When a sheet of Bi2Sb4Se6Te3 (C2/m) (2 layers) is calculated with r²SCAN+D3(BJ), the mean electron mass is 0.11 m_e.

When the (110) facet of chalcopyrite InAgSe$_2$ (I-42d, no. 122) (thickness t = 8.8 Å) is calculated with PBEsol+D3(BJ), the ionization energy is 5.64 eV.

When Al$_4$ZnMgO$_8$ (F-43m, no. 216) is calculated with MACE-MPA-0 (machine-learned potential), the bulk modulus is 192 GPa.

We ran DFT (PBE) on a neutral Nb-on-Hf antisite in HfNbAl6 (C2/m) (48-atom cell) and found that its density of states within about 0.4 eV of the Fermi level is 0.256 states/eV per atom.

When GaTlGe$_2$Te$_2$ (R3m, no. 160) is calculated with PET-MAD-S 1.6+D3(BJ) (machine-learned potential), the shear modulus (Hill average) is 17.66 GPa, the Young's modulus (Hill average) is 44.47 GPa, the elastic constant C11 is 71.28 GPa, the elastic constant C12 is 22.79 GPa, the elastic constant C13 is 12.13 GPa and the elastic constant C33 is 47.97 GPa.

When VTi$_3$ZrN$_5$ (I4mm, no. 107) is calculated with MACE-MPA-0 (machine-learned potential) (remark: without LO-TO splitting), the top optical phonon is 551 cm-1.

When Nb substituting for V in VWN2 (Imm2) (1 in 8) is calculated with r2SCAN meta-GGA, the density of states within about 0.4 eV of the Fermi level is 0.482 states/eV per atom.

When Pt$_7$Ni (Fmmm, no. 69) (close dopant pair) is calculated with r2SCAN meta-GGA, the density of states within about 0.4 eV of the Fermi level is 1.223 states/eV per atom, the spin polarisation near the Fermi level is -20.62 %, the net spin moment of the cell is 6.994 μB and the largest spin moment on one atom is 1.143 μB.

When the (001) facet of perovskite ZrBaS$_3$ (Pnma, no. 62) (thickness t = 3.5 Å) is calculated with DFT (PBEsol), the mean distance to the nearest neighbour is 2.564 Å, the distance between the film's outermost nuclei is 2.116 Å and the shortest distance between two atoms is 2.408 Å.

We ran DFT (PBEsol) on the (001) facet of Li$_4$NH (I4$_1$/a, no. 88) (thickness t = 12.3 Å) and found that its computed band gap is 1.06 eV.

When a two-dimensional (2D) nanosheet of TaHfSe$_4$ (P2/m, no. 10) (layer count 1) is calculated with PBE+D3(BJ) (remark: doubtful), the density of states within about 0.2 eV of the Fermi level is 0.385 states/eV per atom.

We ran r2SCAN meta-GGA on a neutral I$_\text{i}$ center in γ-CuI (32-atom supercell, I-rich conditions) and found that its defect formation energy is 2.46 eV.

We ran PBEsol+D3(BJ) on the (110) facet of MgTe (Fm-3m, no. 225) (thickness t = 8.4 Å) and found that its computed band gap is 0.94 eV. As measured, bulk MgTe (F-43m) has a band gap of 3.67 eV (2 K).

We ran DFT-LDA on an Al$_\text{Hg}$ center (site 4 of 4) in Hg$_3$SSeBr$_2$ (C2, no. 5) (8.33% Al doping) and found that its computed widest gap near the Fermi level is 1.291 eV and its computed gap between filled and empty levels is 0.000 eV.

When the (100) surface of Sc3GaN4 (I4/mmm) (6.7 Å film) is calculated with HSE06 hybrid DFT, the computed smallest direct gap is 2.161 eV.

We ran DFT (PBEsol) on the (0001) surface of InCu3O2 (R-3m) (13.0 Å film) and found that its ionization energy is 4.31 eV.